NiCuCd3P10 (R3m) was studied in DFT (PBE), where its volume equals 19.5 Å³ per atom. trigonal AuCuBr2 (P3m1, trigonal) was studied in PBE+D3(BJ), where its density equals 7.608 g/cm³, its mean distance to the nearest neighbour equals 2.625 Å, its lattice constant a equals 3.848 Å, its lattice constant c equals 14.31 Å and its mean distance from the Cu site to its 7 nearest neighbours equals 2.540 Å. monoclinic Al3ScO6 (Cm, monoclinic) was studied in MACE-MPA-0 (machine-learned potential), where its formation energy equals -3.19 eV per atom. Within DFT (PBEsol), orthorhombic cesium tribromocuprate(II) (C222_1, orthorhombic) is found to have a calculated band gap of 0.25 eV. In the lab, CsCuBr3 (C2221) shows a band gap of 1.8 eV (orthorhombic, face-sharing octahedral dimers, powder, 300 K, diffuse reflectance UV-Vis). Within MS2, ZrNb2IrSi4 (Pm) is found to have a density of states within about 0.2 eV of the Fermi level of 0.538 states/eV per atom. Within HSE06 hybrid DFT, GaAl3P2As2 (Pm) (+2% biaxial strain in the (001) plane, other dimensions held) is found to have a calculated smallest direct gap of 2.238 eV. tetragonal FeRuNb2 (P4/mmm, tetragonal) was studied in RPBE, where its calculated band gap equals 0.00 eV. Within DFT (PBEsol), triclinic MgCa2H4P2O10 (P-1, triclinic) (biaxially strained by +2% in the (001) plane, cell otherwise fixed) is found to have an electron effective mass of 0.47 electron masses.